First-principles data

Au2TeS (Cm) was studied in r²SCAN+D4, where its volume per atom equals 24.7 A^3/atom.

Within DFT (r2SCAN), CsCu2TaSe4 (cesium copper tantalum selenide) (Ama2) is found to have a volume per atom of 28.3 A^3/atom.

Within hybrid DFT (HSE06), CdBr (cadmium bromide) (C2/m) is found to have a volume per atom of 36.5 A^3/atom.

Pd5TlAs (palladium thallium arsenide) (P4/mmm) was studied in DFT (r2SCAN), where its volume per atom equals 16.5 A^3/atom.

MgHfN2 (magnesium hafnium nitride) (I41/amd) was studied in DFT (r2SCAN), where its volume per atom equals 11.1 A^3/atom.

Within r²SCAN+U, Lu2NiMnO6 (lutetium nickel manganese oxide) (P21/c) is found to have a volume per atom of 10.5 A^3/atom.

Within DFT (r2SCAN), MgTiN2 (magnesium titanium nitride) (R-3m) is found to have a volume per atom of 9.8 A^3/atom.

Within DFT (r2SCAN), alpha-NaAlO2 (R-3m) is found to have a volume per atom of 9.4 A^3/atom.

Within r²SCAN+rVV10, PbS3 (lead sulfide) (P21/m) is found to have a volume per atom of 26.6 A^3/atom.

Within DFT (r2SCAN), HgP (mercury phosphide) (Pa-3) is found to have a volume per atom of 22.6 A^3/atom.

Ba5OS4 (R-3m) was studied in hybrid DFT (HSE06), where its volume per atom equals 30.2 A^3/atom.

Pb2La4I2Cl (P-3m1) was studied in rev-vdW-DF2, where its volume per atom equals 35.7 A^3/atom.

Within r²SCAN+U, ZnNiGeO4 (P4122) is found to have a volume per atom of 10.2 A^3/atom.

MgSb2Te4 (R-3m) was studied in rev-vdW-DF2, where its volume per atom equals 31.2 A^3/atom.

In experiments on Ti2O3 (R-3c), the volume is 10.44 Å³/atom (diffraction). Th2S3-type Ti2O3 (Pnma) was studied in DFT (r2SCAN), where its volume per atom equals 9.0 A^3/atom.

Within DFT (r2SCAN), HfZr2N4 (Pnma) is found to have a volume per atom of 12.4 A^3/atom.

Within hybrid DFT (HSE06), Ca2AlNbO6 (calcium aluminum niobium oxide) (P21/c) is found to have a volume per atom of 11.0 A^3/atom.

Be3Si9B36C (R3m) was studied in DFT (r2SCAN), where its volume per atom equals 9.8 A^3/atom.

Sr3In intermetallic (P63/m) was studied in DFT (r2SCAN), where its volume per atom equals 43.2 A^3/atom.

BaLu2O4 (Pnma) was studied in PBE0, where its volume per atom equals 14.9 A^3/atom.

Mg2In2SeS4 (P-3m1) was studied in r²SCAN+rVV10, where its volume per atom equals 22.9 A^3/atom.

Cu3AlSe4 (copper aluminum selenide) (I-42m) was studied in DFT (r2SCAN), where its volume per atom equals 21.0 A^3/atom.

Within DFT (r2SCAN), Zr2TaSi2 (zirconium tantalum silicide) (P4/mbm) is found to have a volume per atom of 17.6 A^3/atom.

Within DFT (r2SCAN), K3Ta(O2)4 (I-42m) is found to have a volume per atom of 15.0 A^3/atom.